DFT results

Formula  Symmetry  System  Functional  Remark  Result  measured
NaCu4Cd2Ga5  No. 127  -  DFT (r2SCAN)  -  net moment 0.0 μB per atom  -
Bi2CrV2WO14  No. 2  -  r2SCAN+rVV10  -  shear modulus 38 GPa; Young's modulus 97 GPa  -
Zr5O2N5  No. 12  -  DFT (r2SCAN)  -  elongation of the equilibrium shape 1.01; flatness of the equilibrium shape 1.23; share of the equilibrium shape on its main form of face 23 %; mean surface energy of the equilibrium shape 1.58 J/m²; formation energy of a 5 nm particle -2.116 eV per atom; sphericity of the equilibrium shape 0.91  -
Ta3Sn  No. 223  -  DFT (r2SCAN)  -  density 14.82 g/cm³; energy above competing phases 0 meV/atom; cohesive energy 6.87 eV/atom; states at Fermi level 1.21 per eV per atom  -
TiWCrCo3SnGe2  No. 31  -  DFT (r2SCAN)  -  net moment 0.0 μB per atom  -
HgAsO3I  No. 148  -  r2SCAN+rVV10  -  density 5.62 g/cm³; energy above competing phases 49 meV/atom; cohesive energy 3.21 eV/atom  -
Ti2FeAl3  No. 166  (11-20) surface  DFT (r2SCAN)  -  work function 4.3 eV  -
ZnWN2  No. 160  -  DFT (r2SCAN)  -  bulk modulus 266 GPa  -
Sr5Ag2Bi5  No. 12  -  r2SCAN+rVV10  -  energy of formation -0.8 eV per atom  -
ordered Sn0.25Ge0.5Si0.25  No. 122  (101) surface  DFT (r2SCAN)  -  surface energy 1.1 J/m²  -
Zr2N  No. 141  (100) surface  DFT-PBEsol  -  work function 3.1 eV  -
TcBe4Si  No. 216  -  DFT (r2SCAN)  -  density 4.87 g/cm³; energy above competing phases 32 meV/atom; cohesive energy 4.59 eV/atom; states at Fermi level 0.36 per eV per atom  -
Pb2TaS2  No. 194  -  vdW-DF3-opt2  -  volume 24 Å³ per atom  -
NiAlBO4  Pnma  (112) surface  r2SCAN+U  -  surface energy 1.6 J/m²  -
Cu2NiSi  I-4m2  (114) surface, no spin  DFT (r2SCAN)  -  surface energy 1.6 J/m²  -
Fe4CoAs2Se2  No. 8  -  DFT (r2SCAN)  -  density 6.67 g/cm³; cohesive energy 3.94 eV/atom; states at Fermi level 0.209 per eV per atom  -
Li4TiSe4  No. 62  -  r2SCAN+rVV10  -  energy of formation -1.4 eV per atom  -
CaSn3Te4  No. 214  neutral V_Ca defect, at the Ca-rich extreme  DFT (r2SCAN)  -  defect formation energy 3.8 eV  -
CaHfN2  No. 166  (10-14) surface  DFT (r2SCAN)  -  ionization potential 3.4 eV  -
La6WO12  R-3  (0001) surface  DFT (r2SCAN)  -  adsorption energy of whole H2 in r2SCAN -0.08 eV  -
Cu(BF4)F2  No. 14  -  r2SCAN+rVV10  -  largest atomic moment 1.15 μB; magnetisation 0.00 T; lead of parallel spins over the best other order -96 meV per magnetic atom  -
perovskite YGaO3  Pnma  -  r2SCAN, averaged at 300 K, over all directions  -  mean hole mass 3.77 mₑ  -
Cs8Pb7HgBr24  No. 2  (-111) surface  r2SCAN+rVV10  perhaps lowered by a distortion  surface energy 0.3 J/m²  -
Rh4Sb3Te5  No. 146  H_i defect  DFT (r2SCAN)  -  binding energy of one added H atom -0.73 eV; volume that one added H atom takes up 3.1 Å³; change of the cell's net moment with one H atom added 0.00 μB  -
La3WO6Cl3  No. 176  -  DFT (r2SCAN)  -  calculated band gap 3.6 eV  optical gap = 3.84 eV (powder, diffuse reflectance)
KPbBiTeO6  R-3  -  hybrid DFT (HSE06)  -  calculated band gap 4.0 eV  -
LiZnGeVN4  No. 82  -  the study of doping limits (r2SCAN+rVV10, against HSE06's band edges)  -  p-type doping limit above the valence-band top 1.80 eV; n-type doping limit below the conduction-band bottom 0.30 eV; lower doping limit 0.30 eV  -
KGe3P3  No. 12  -  hybrid DFT (HSE06)  -  calculated band gap 1.7 eV  -
Sr3Ca4Zn8Os(CO3)16  No. 148  -  DFT (r2SCAN)  -  bulk modulus 103 GPa  -
PdZrO4  No. 13  -  DFT (r2SCAN)  -  volume 12 Å³ per atom  -
HfV3C  No. 62  -  DFT (r2SCAN)  -  shear modulus 109 GPa; Young's modulus 277 GPa  -
CsMg4P3  P4/mmm  -  DFT (r2SCAN)  -  energy of formation -0.8 eV per atom  -